compound & symmetry & system & functional & remark & result & measured \\
\hline
LaC8 & P6/mmm & (10-11) surface, 9.5 Å film & HISS+SOC & - & electron work function 1.68 eV & - \\
WPt5Zn4 & P4/mmm, No. 123 & (101) face, 5.5 Å slab & HSE03 & - & electronic density of states near the Fermi level (within about 0.2 eV) 0.352 states/eV per atom & - \\
TaPd9Ga2 & P4/mmm, No. 123 & neutral point defect V_Pd (site 4 of 4), cell size N_atoms = 48 & r2SCAN+SOC & doubtful: the cells may differ in a second way, such as a distortion that only some of them made, so their differences needn't come from the stated change & electronic density of states near the Fermi level (within about 0.4 eV) 0.358 states/eV per atom & - \\
Fe4Pt4Ni & I4/mmm & (100) surface, 8.1 Å film & DFT-PBEsol & - & magnetic moment per atom 1.56 Bohr magnetons per atom & - \\
Y3Sc2AlN6 & C2/m, No. 12 & (010) face, 4.9 Å slab & DFT-r2SCAN & doubtful & electron work function 2.75 eV & - \\
SnAu2F8 & - & point defect Hg_Au in a sheet, 1 of 6 replaced & DFT-HSE06 & doubtful & calculated largest gap near E_F 2.002 eV & - \\
Sr4PbSe5 & I4/m & neutral Sr vacancy, 30-atom cell, from the pure elements & DFT-r2SCAN & - & formation energy E_f 6.92 eV & - \\
Zn3SSe2 & Cc, No. 9 & point defect Cl_S, 1 of 6 replaced & DFT-r2SCAN & - & unit cell dimension a 6.877 Å; b 11.92 Å; unit-cell edge length c 6.864 Å; ⟨d⟩ from the doped site to its 4 NNs 2.570 Å; per-atom volume change ΔV/V_0 2.192 % & - \\
Nb4O5 & P42/nmc & (001) surface, 9.6 Å film & BLYP & doubtful: it includes the strain energy of another functional's geometry & surface energy σ 1.62 J/m^2 & - \\
Ba2Zn4InGe3 & P-4m2, No. 115 & point defect Cd_In, 1 of 4 replaced & DFT-HSE06 & - & electronic density of states near the Fermi level (within about 0.4 eV) 0.234 states/eV per atom & - \\
USn3 & Pm-3m, No. 221 & (111) face, 5.2 Å slab & DFT-r2SCAN & not the ground state & calculated band gap 0.00 eV & bulk USn3 (Pm-3m): band gap 0 eV (a metal, no gap) \\
In2AlSb3 & Pmmn & (001) surface, 10.5 Å film & DFT-PBEsol & - & electronic density of states near the Fermi level (within about 0.2 eV) 0.375 states/eV per atom & - \\
Ga2AlAsSb2 & Pm, No. 6 & neutral point defect V_Al (next to 1 As and 3 Sb), 24 atoms per supercell, pure elements as reference & r2SCAN+rVV10 & doubtful & formation energy E_f 2.50 eV & - \\
LuCoH3 & Cmcm, No. 63 & (100) face, 3.5 Å slab & DFT-PBEsol & - & electron affinity 2.65 eV & - \\
RbLiSe & P4/nmm, No. 129 & (100) face, 6.8 Å slab & vdW-DF-C09 & doubtful: it includes the strain energy of another functional's geometry & surface energy σ 0.55 J/m^2 & - \\
Rh2O3(II)-type aluminium oxide & - & - & DFT-r2SCAN & - & E_form -3.27 eV/atom & Al2O3 (R-3c): formation enthalpy -1675 kJ/mol, or -3.473 eV/atom (298.15 K) \\
HfTi2Se & Cmcm, No. 63 & (110) face, 9.9 Å slab & HISS & - & calculated band gap 0.00 eV & - \\
Rb2Zn3O4 & C2/c & neutral Zn vacancy (site 2 of 2), 36-atom cell, from the pure elements & DFT (LDA) & doubtful: it includes the strain energy of another functional's geometry & formation energy E_f 5.07 eV & - \\
LaY4Al2 & R-3m, No. 166 & (10-11) face, 9.0 Å slab & DFT-HSE06 & - & electron work function 2.69 eV & - \\
Cs2NaTiCl6 & - & (110)-cut slab, thickness of about 11 Å, with substitution of the outermost Cl by F & DFT-r2SCAN & - & magnetic moment per atom 0.10 Bohr magnetons per atom & - \\
Pt2CuAl & P4/mmm & As substituting for Al, 1 in 8 & r2SCAN+rVV10 & - & electronic density of states near the Fermi level (within about 0.4 eV) 0.238 states/eV per atom & - \\
Pt6Ni5Al & C2/m, No. 12 & (100) face, 19.4 Å slab & DFT-PBEsol & - & magnetic moment per atom 0.36 Bohr magnetons per atom & - \\
InGa5Al4P6Sb4 & C2, No. 5 & - & SevenNet-0+D3(BJ) (machine-learned potential) & - & E_form -0.26 eV/atom & - \\
GeSi4C2 & Cm, No. 8 & neutral point defect Ge_i, cell size N_atoms = 42 & DFT-r2SCAN & - & electronic density of states near the Fermi level (within about 0.4 eV) 0.148 states/eV per atom & - \\